DFT results

hcp lanthanum, (0001) biaxial strain, ε = -0.8% | PBEsol+SOC | calculated bandgap 0.0 eV; vs expt.: unstrained La (Fm-3m): band gap 0 eV (a metal, no gap)
ordered Ba0.5Sr0.5HfO3 (Imm2), sheared by +3.38% between the [100] and [010] axes | r²SCAN | calculated bandgap 4.3 eV
Ga2AlNAs2 (P3m1) | r²SCAN | calculated bandgap 0.0 eV
CuAu-ordered GaP0.5As0.5 | SCAN | calculated bandgap 1.4 eV; vs expt.: GaP0.5As0.5 (alloy, F-43m): band gap 2.0 eV (300 K)
ordered AlP0.75Sb0.25 (Cm), sheared by +1.2% between the [010] and [001] axes | HSE06@PBE | calculated bandgap 1.3 eV
Br4NaSb, freestanding sheet, in the unit cell of AgSbBr4 | PW91 | calculated bandgap 2.1 eV
ordered AlAs0.5Sb0.5 (P4/mmm), at p = 2 GPa | LDA | calculated bandgap 0.0 eV
NbS2Te2W, freestanding sheet, under an in-plane biaxial strain of +1% | r²SCAN | calculated bandgap 0.0 eV
anatase titanium dioxide (I41/amd), sheared by +3% between the [110] and [001] axes | GFN1-xTB (tight binding) | calculated bandgap 1.7 eV; vs expt.: unstrained TiO2 (anatase, I41/amd): band gap 3.23 eV
ordered In0.125Ga0.125Al0.75N (Pm), +2.4% axial strain in the [010] direction | HSE06@PBE | calculated bandgap 3.9 eV
AgBr4Ga, freestanding sheet | HSE06 | calculated bandgap 2.6 eV
zinc-blende InSb (F-43m), -1% uniaxial strain along [111] | HSE06 (remark: doubtful: the gap is so narrow that the bands may be crossed or inverted) | calculated bandgap 0.1 eV; vs expt.: unstrained InSb (sphalerite, F-43m): band gap 0.18 eV (at Γ)
tetragonal zirconia, (001) biaxial strain, ε = -0.5% | GW (G0W0@PBE) | calculated bandgap 5.6 eV; vs expt.: unstrained ZrO2 (tetragonal, P42/nmc): band gap 5.8 eV
ordered In1.5Al0.5BN3 (Amm2) | LDA (remark: doubtful: the gap is so narrow that the bands may be crossed or inverted) | calculated bandgap 0.1 eV
AlB5N6 (R3), -1% axial strain in the [0001] direction | PBEsol | calculated bandgap 5.1 eV
Zr2PbSiO8 (I-4m2), +0.8% uniaxial strain along [001] | PBE0@PBE | calculated bandgap 4.5 eV
BaAg2SnSe4 (I222), +1.5% uniaxial strain along [001] | PBE0 | calculated bandgap 1.4 eV; vs expt.: unstrained BaAg2SnSe4 (I222): band gap 1.42 eV (298 K, diffuse reflectance)
MgIn2HfO6 (P-3m1) | GW (G0W0@PBEsol) | calculated bandgap 2.8 eV
Ag8SnSe6 (Pmn21), +5.4% shear strain between [010] and [001] | HSE06 (remark: doubtful: the step to a band edge, which was taken from another method's bands, may not hold here) | calculated bandgap 0.6 eV; vs expt.: unstrained Ag8SnSe6 (Pmn21): band gap 0.8 eV (powder, optical absorption)
Ni4TbY (F-43m), (001) biaxial strain, ε = -2% | PBEsol | calculated bandgap 0.0 eV
ordered Hg0.5Zn0.5Se (P3m1) | PBE0 | calculated bandgap 1.0 eV
ordered Ge1.5Sn1.5N4 (R-3m) | revPBE | calculated bandgap 0.6 eV
AsO4P (Pnma) | HSE06@PBE | calculated bandgap 6.4 eV
indium monosulfide (Pnnm), +3.6% biaxial strain parallel to (100), zero out-of-plane strain | LDA | calculated bandgap 1.2 eV; vs expt.: unstrained InS (β, orthorhombic, Pnnm): band gap 2.07 eV (indirect)
zinc-blende Si0.5Ge0.5 | GW (G0W0@PBE) | calculated bandgap 1.0 eV; vs expt.: Si0.5Ge0.5 (alloy, amorphous): optical gap 1.45 eV (film, hydrogenated a-Si,Ge:H, about 50 at.% Ge, glow discharge, Tauc plot)
Hf3N2 (R3m) | LDA | calculated bandgap 0.0 eV
ordered Ge0.5Si0.5O2 (P21212), (100) biaxial strain, ε = +2.4% | HSE06@PBE | calculated bandgap 4.5 eV
ordered Sn0.5Si0.125Ge0.375 (P3m1) | LDA | calculated bandgap 0.0 eV
GeN2OSi (Cm) | GW (G0W0@PBEsol) | calculated bandgap 5.8 eV
Al3AsB3N5 (P3m1), in the unit cell of Al3B3N5P | TPSS | calculated bandgap 0.0 eV
BBe2F2KO3 (R32), at p = 10 GPa | GW (G0W0@PBE) | calculated bandgap 11.3 eV; vs expt.: BBe2F2KO3 (R32) at ambient pressure: optical gap 8.43 eV (UV absorption edge)
ZrGeO4 (I41/a), +2.25% uniaxial strain along [001] | PBE | calculated bandgap 3.9 eV